Computed values

Within PBE, Sn$_5$SbAs$_6$ [Cm, monoclinic] (+0.5% biaxial strain in the (100) plane) is found to have a longest distance from Sb to its first shell of neighbours of 2.794 Å and a strain normal to the (100) plane of -0.486 %.

PtTe [R$\bar{3}$m, rhombohedral] was studied in PBEsol, where its formation energy equals -0.35 eV/atom.

calcite-type ZnCO$_3$ (at 5 GPa) was studied in MACE-MPA-0 (machine-learned potential), where its volume equals 9.5 Å³/atom. In experiments on ZnCO3 (R-3c) at ambient pressure, the volume is 9.39 Å³/atom (diffraction).

Within PBEsol, PtCu [P4/mmm, tetragonal] is found to have a mean Fermi velocity of 4.167 10⁵ m/s and an energy relative to the Amm2 structure of -193.8 meV/atom.